Simulation summary

tetragonal Cr2SiO5 (space group #141) / DFT (r2SCAN) / formation energy from the elements -2.65 eV atom⁻¹
orthorhombic Cr2LiO4 (space group #26) / r²SCAN+U / maximum on-site magnetic moment 2.22 Bohr magnetons / saturation magnetisation μ_0M_s 0.88 T / energy by which FM order is favored over the best competing order 11 meV per magnetic atom
rhombohedral ThCm2O5 (space group #166) / hybrid DFT (HSE06) / theoretical band-gap energy 4.79 eV
monoclinic HgBi2F8 (space group #12) / DFT (r2SCAN) / mass density 8.45 g/cm³ / cohesion energy 3.41 eV atom⁻¹
tetragonal Fe2BiKO5 (space group #123) / hybrid DFT (HSE06) / theoretical min. direct gap 3.26 eV; vs measured: Fe2BiKO5 (orthorhombic, brownmillerite family, Pna21): band gap = 1.59 eV (direct)
tetragonal VOBr (vanadium(III) oxide bromide) (space group #87) / DFT-PBE / mass density 4.65 g/cm³ / energy relative to the most stable decomposition products 81 meV per atom / cohesion energy 4.88 eV atom⁻¹ / DOS at the Fermi level 0.30 per eV per atom; vs measured: VOBr (Pmmn): density = 4.53 g/cm³ (X-ray density)
SrPd2Al2 (space group I4/mmm) / DFT (r2SCAN) / atomic volume 20.6 Å3/atom
orthorhombic Mn2YKO6 (space group #26) / DFT (r2SCAN) / theoretical band-gap energy 1.32 eV
orthorhombic GaOCl (gallium oxide chloride) (space group #29) / r²SCAN+rVV10 / total magnetic moment per atom 0.00 Bohr magnetons per atom
cubic HgCr2Se4 (mercury chromium selenide) (space group #227), double counting: following, kelvin: 600 / PBEsol+DMFT at 600 K, paramagnetic / DMFT band gap in the paramagnetic phase 0.8 eV / largest long-lived local moment along one axis in paramagnetic DMFT 3.3 Bohr magnetons / largest equal-time local moment along one axis in DMFT 3.45 Bohr magnetons; vs measured: HgCr2Se4 (Fd-3m): band gap = 0.27 eV (4.2 K, optical absorption edge at liquid helium temperature)
tetragonal UB4 (uranium tetraboride) (space group #127) / DFT (r2SCAN) / maximum on-site magnetic moment 1.85 Bohr magnetons / saturation magnetisation μ_0M_s 0.00 T / modulus of the electron spin polarization P(E_F) 0.0 % / energy by which FM order is favored over the best competing order -47 meV per magnetic atom
monoclinic ClF (chlorine monofluoride) (space group #8) / r²SCAN+rVV10 / mass density 2.18 g/cm³ / energy relative to the most stable decomposition products 217 meV per atom / cohesion energy 1.44 eV atom⁻¹
cubic FeO2 (iron dioxide) (space group #205) / r²SCAN+U / mass density 5.03 g/cm³ / energy relative to the most stable decomposition products 333 meV per atom / DOS at the Fermi level 0.02 per eV per atom
triclinic TlPO2F2 (thallium(I) difluorophosphate) (space group #2) / rev-vdW-DF2 / energy cost of exfoliation per unit area (ΔE_exf) 11.5 meV Å⁻²
cubic BPSe3 (space group #198) / mBJ / theoretical TB-mBJ bandgap 2.76 eV
LiMnF3 (space group P21) / DFT (r2SCAN) / theoretical band-gap energy 3.11 eV
Rh2Pt7B (space group R3m) / DFT (r2SCAN) / maximum on-site magnetic moment 0.21 Bohr magnetons / saturation magnetisation μ_0M_s 0.11 T / modulus of the electron spin polarization P(E_F) 9 % / energy by which FM order is favored over the best competing order 0.0 meV per magnetic atom
Cs2KCd3P3 (space group P-62m) / DFT (r2SCAN) / mass density 4.31 g/cm³ / energy relative to the most stable decomposition products 26 meV per atom / cohesion energy 2.18 eV atom⁻¹
rhombohedral Co3Sc2Sb2 (space group #160) / DFT-PBE / theoretical band-gap energy 0.00 eV
AgMnF6 (space group P2/c) / r²SCAN+U (remark: the magnetic order is undecided) / maximum on-site magnetic moment 2.51 Bohr magnetons / saturation magnetisation μ_0M_s 0.33 T / energy by which FM order is favored over the best competing order 0.0 meV per magnetic atom
tetragonal Al2BaGeSi (space group #107) / DFT (r2SCAN) / atomic volume 23.4 Å3/atom
rhombohedral Sr4N2Te (space group #166) / r²SCAN+rVV10 / theoretical band-gap energy 0.00 eV
ZnGe2P2 (space group I41/amd) / hybrid DFT (HSE06) / theoretical band-gap energy 0.17 eV
trigonal Sn2AuRb3O3 (space group #164) / DFT (r2SCAN) / clamped-ion permittivity ε_∞ computed with the r2SCAN functional 4.58
olivine-type beryllium aluminium oxide / PBE0 / formation energy from the elements -3.10 eV atom⁻¹; vs measured: formation enthalpy = -549.8 kcal/mol (chrysoberyl)
orthorhombic CdBa2P2 (space group #36) / hybrid DFT (HSE06) / theoretical band-gap energy 1.40 eV
orthorhombic MnCo2S6 (space group #58) / DFT-PBE / maximum on-site magnetic moment 0.50 Bohr magnetons / saturation magnetisation μ_0M_s 0.09 T / modulus of the electron spin polarization P(E_F) 62 % / energy by which FM order is favored over the best competing order 3 meV per magnetic atom
trigonal Re2HgO8 (space group #147) / r²SCAN+rVV10 / total magnetic moment per atom 0.00 Bohr magnetons per atom
BaFe2O4 (space group Cmc21), double counting: following, kelvin: 600 / PBEsol+DMFT at 600 K / magnetic-ion contribution to the states at the poorer edge of the DMFT gap (0 if there is no gap or a wide band sets it) 44 %
rock salt lutetium monobismuthide (space group #225) / DFT (r2SCAN) / bulk modulus 61 GPa
PbCuO2 (space group Imma) / DFT (r2SCAN) / maximum on-site magnetic moment 0.54 Bohr magnetons / saturation magnetisation μ_0M_s 0.00 T / energy by which FM order is favored over the best competing order -80 meV per magnetic atom
cubic Co4Fe3Nb (space group #229) / DFT-PBE / theoretical band-gap energy 0.00 eV